Crystal  Space group  Functional  Compression modulus [GPa]  observed
LaBiS  P4/nmm  DFT-r2SCAN  65  -
Cs7Tl6In5  R3c  r2SCAN+rVV10  11  -
BaAg6Mg2Ge4O12  C2/m  DFT-r2SCAN  121  -
Ca2PtInGaAs3  P3m1  r2SCAN+rVV10  68  -
MnB4  P6_3/mmc  DFT-r2SCAN  270  MnB4 (monoclinic, Peierls-distorted, P21/c): bulk modulus 254 GPa (synchrotron powder X-ray diffraction in diamond anvil cell)
Zr4TiAlSi2N  C2/m  DFT-r2SCAN  150  -
BaCaTaN3  C2/c  DFT-r2SCAN  113  -
Mg3IrO6  R-3  DFT-r2SCAN  144  -
Ge3Si2As  R-3m  r2SCAN+D4  49  -
Si2Te3  P-31m  r2SCAN+rVV10  32  -
ZnScGaS4  I-4  DFT-r2SCAN  43  -
AgNpO4  P2_1/c  DFT-r2SCAN  70  -
Rb3C6F2  R-3m  DFT-r2SCAN  62  -
Zr3Ti2MoN  Fd-3m  DFT-r2SCAN  152  -
rutile-type RuO2  -  DFT-r2SCAN  264  bulk modulus 270 GPa (single crystal, high-pressure single-crystal X-ray diffraction)
CdBe3Se4  Pmn2_1  r2SCAN+rVV10  73  -
CaPr2ErZn2  P4/mmm  DFT-r2SCAN  39  -
NdGd3Ge4O14  R-3m  DFT-r2SCAN  208  -
Cs3Ge  P1  DFT-r2SCAN  3  -
CsYCd2Te4  C2/m  r2SCAN+rVV10  18  -
9R-BaSiO3  -  DFT-r2SCAN  149  -
ZnHf4S8  F-43m  r2SCAN+rVV10  72  -
Sc4HfN5  Immm  DFT-r2SCAN  226  -
YZnAl  P6_3/mmc  DFT-r2SCAN  76  -